Relaxed structures from a DFT study of Mo on Si's site in Si (Fd-3m)

They can include metastable forms and reference structures, such as a clean host or a free molecule. Learned potentials proposed many of the starting structures, and made any amorphous part.

A periodic cell (MoSi53, charge +1, atomic moments summing to 1.2 μB), relaxed in r2SCAN with forces of up to 0.18 eV/Å left:
54
Lattice="8.1665 -8.1665 0 8.1665 0 8.1665 0 -8.1665 8.1665" pbc="T T T"
Si 4.77 -3.394 2.028
Si 7.42 -6.022 2.097
Si 2.154 -0.756 2.104
Si 8.85 -10.224 3.398
Si 6.113 -7.481 3.399
Si 3.405 -4.761 3.385
Si 7.501 -8.834 4.745
Si 4.749 -6.13 4.767
Si 10.222 -6.116 4.75
Si 2.038 -3.416 4.769
Si 7.495 -3.392 4.762
Si 4.779 -0.669 4.763
Si 8.846 -12.941 6.11
Si 6.14 -10.198 6.091
Si 11.572 -10.205 6.102
Si 3.394 -7.489 6.108
Si 8.861 -7.477 6.098
Si 6.125 -4.763 6.102
Si 7.468 -0.71 7.404
Si 7.496 -11.558 7.463
Si 4.777 -8.841 7.461
Si 10.218 -8.838 7.476
Si 2.018 -6.149 7.464
Si 7.496 -6.119 7.472
Si 12.945 -6.115 7.467
Si 4.752 -3.414 7.472
Si 10.22 -3.4 7.462
Si 6.12 -12.9 8.816
Si 11.555 -12.947 8.797
Si 3.43 -10.219 8.808
Si 8.854 -10.203 8.82
Si 14.287 -10.215 8.791
Si 6.132 -7.482 8.818
Si 11.584 -7.474 8.817
Si 8.859 -4.755 8.816
Mo 8.803 -15.711 8.977
Si 10.222 -11.569 10.184
Si 7.493 -8.842 10.197
Si 12.949 -8.842 10.18
Si 4.766 -6.116 10.183
Si 10.217 -6.119 10.194
Si 7.492 -3.39 10.179
Si 14.301 -12.923 11.528
Si 11.584 -10.202 11.529
Si 8.855 -7.48 11.543
Si 11.604 -15.635 11.573
Si 8.869 -12.901 11.57
Si 6.134 -10.198 11.555
Si 12.945 -11.561 12.905
Si 10.223 -8.848 12.904
Si 7.488 -6.114 12.906
Si 14.301 -15.64 14.267
Si 11.585 -12.922 14.266
Si 8.865 -10.207 14.261
